Simulation summary

| crystal | symmetry | functional | volume [Å³ per atom] | measured |
|---|---|---|---|---|
| trigonal Cs$_2$PtC$_2$ | P$\bar{3}$m1, No. 164 | DFT-r2SCAN | 29 | volume 28.71 Å³/atom (diffraction) |